Calculated properties

- rock-salt CsCl (Fm$\bar{3}$m): GW (G₀W₀@PBE) calculated smallest direct gap 7.642 eV; vs measured: CsCl (CsCl type, Pm-3m): band gap 8.3 eV (mostly low-temperature values)
- AlBN2 (P3m1): DFT (PBEsol) calculated smallest direct gap 4.955 eV
- zinc-blende GaAs: DFT (r2SCAN) calculated smallest direct gap 0.929 eV; vs measured: band gap 1.42 eV (zincblende, 300 K, spectroscopic ellipsometry)
- GaP (R$\bar{3}$m): GW (G₀W₀@PBE) calculated smallest direct gap 1.767 eV; vs measured: GaP (F-43m): smallest direct gap 2.74 eV (approximate)
- tetragonal PbTiO$_3$ (P4mm), +2.4% uniaxial strain along [100], other dimensions held: HSEsol calculated smallest direct gap 3.808 eV
- Cs$_2$AgScCl$_6$ (P$\bar{3}$m1): hybrid DFT (HSE06) calculated smallest direct gap 4.462 eV
- ordered In$_{0.5}$Ga$_{0.5}$Se, sheet, +1% biaxial strain in its plane: HSE06@PBE calculated smallest direct gap 2.458 eV
- cubic double perovskite Sr2CdWO6 (Fm-3m): DFT (PBEsol) calculated smallest direct gap 3.083 eV
- KLaZr$_2$O$_6$ (Amm2): DFT (PBE) calculated smallest direct gap 3.590 eV
- ordered HfS$_{0.4}$Se$_{1.6}$ (P3m1): WC calculated smallest direct gap 1.093 eV
- Pb2ZrSnO6 (P4/mmm): DFT (r2SCAN) calculated smallest direct gap 2.831 eV
- ordered In$_{0.75}$Ga$_{0.125}$Al$_{0.125}$N (Pm), at 12 GPa: DFT (PBE) calculated smallest direct gap 0.246 eV
- Pb$_3$MgSnS$_5$ (I4mm): DFT-LDA calculated smallest direct gap 0.170 eV
- K2Hg3Si2S8 (C2): r2SCAN+D3(BJ) calculated smallest direct gap 2.392 eV
- HfSSe (P3m1), +1.5% shear strain between [1-100] and [11-20]: GW (G₀W₀@PBE) calculated smallest direct gap 2.319 eV
- BiInSe$_3$, sheet, +1.5% biaxial strain in its plane: hybrid DFT (HSE06) calculated smallest direct gap 2.030 eV
- CdSc$_2$Si$_2$O$_8$ (P$\bar{3}$c1): DFT (PBE) calculated smallest direct gap 3.758 eV
- AlB$_7$N$_8$ (P$\bar{6}$m2), at 3 GPa: PBE+D3(BJ) calculated smallest direct gap 2.316 eV
- ordered Hf$_{0.75}$Zr$_{0.25}$O$_2$ (P$\bar{4}$2m), +2% biaxial strain in the (001) plane, other dimensions held: HSE06@PBE calculated smallest direct gap 6.165 eV
- Nb$_2$O$_5$ (Pbam): HSE06@PBE calculated smallest direct gap 4.402 eV; vs measured: Nb2O5 (orthorhombic T-phase, Pbam): band gap 3.42 eV (powder, UV-vis spectroscopy)
- ordered ZrNCl$_{0.5}$Br$_{0.5}$ (Pmm2): LDA (VWN) calculated smallest direct gap 1.740 eV
- ordered Ge$_{0.75}$Si$_{0.25}$ (P$\bar{6}$m2), +2% uniaxial strain along [0001], other dimensions held: DFT-LDA (remark: doubtful: the gap is so narrow that the bands may be crossed or inverted) calculated smallest direct gap 0.559 eV
- ordered Ba$_{0.5}$Sr$_{0.5}$Zr$_{0.5}$Ti$_{0.5}$O$_3$ (Pmmm): LAK calculated smallest direct gap 3.019 eV
- wurtzite GaN (P6$_3$mc): PBE0 calculated smallest direct gap 3.936 eV; vs measured: band gap 3.39 eV (wurtzite, 298 K)
- Tl$_3$TaSe$_4$ (I$\bar{4}$3m), on the lattice of Tl3VSe4: DFT (PBE) calculated smallest direct gap 2.127 eV
- ZnSe (P4/nmm): PBE+D3(BJ) calculated smallest direct gap 1.556 eV; vs measured: ZnSe (zincblende, F-43m): band gap 2.7 eV (298 K)
- BaPI (Cc), +2.4% biaxial strain in the (010) plane, other dimensions held: PBE+D3 calculated smallest direct gap 0.328 eV
- KNaO (F$\bar{4}$3m), at 5 GPa: HSE06@PBE calculated smallest direct gap 3.901 eV
- PI$_3$ (R$\bar{3}$), -1.5% uniaxial strain along [1-100]: DFT-LDA (remark: doubtful: the k-points may have missed a band edge, or a crossing of bands) calculated smallest direct gap 1.792 eV
- Cs$_5$NaSe$_3$ (P$\bar{6}$2m), on the lattice of Rb5NaSe3: DFT (PBEsol) calculated smallest direct gap 1.287 eV
- GeSi$_2$N$_4$ (Pm), +3% biaxial strain in the (001) plane, other dimensions held: DFT (PBEsol) calculated smallest direct gap 2.975 eV
- monazite-type BiAsO$_4$: B3LYP calculated smallest direct gap 5.238 eV